Computed values

Calculations on aluminium arsenite (space group R$\bar{3}$) with r2SCAN meta-GGA yield a V/N of 13.1 Å³ per atom.
With r2SCAN meta-GGA, we obtain for Zr$_{32}$ON$_{40}$ (space group C2/m) (nonmagnetic calculation) a V/N of 13.1 Å³ per atom.
With r2SCAN meta-GGA, we obtain for SmTl3 (space group Pm-3m) a V/N of 27.0 Å³ per atom. In experiments on it, the volume is 26.16 Å³/atom (diffraction).
Calculations on Li2ZnGeTe4 (space group I-4) with HSE06+D3 yield a V/N of 27.8 Å³ per atom.
With r2SCAN meta-GGA, we obtain for Hg$_{2}$GeSiP$_{4}$ (space group I$\bar{4}$) a V/N of 21.7 Å³ per atom.
With HSE06 hybrid DFT, we obtain for Al$_{4}$ZrO$_{8}$ (space group C2/m) a V/N of 10.7 Å³ per atom.
Calculations on Cs$_{3}$Eu$_{4}$CdMo$_{8}$O$_{32}$ (space group P1) with r2SCAN meta-GGA yield a V/N of 16.3 Å³ per atom.
With r2SCAN+rVV10, we obtain for Na$_{3}$AuSe$_{2}$ (space group R$\bar{3}$c) a V/N of 25.2 Å³ per atom.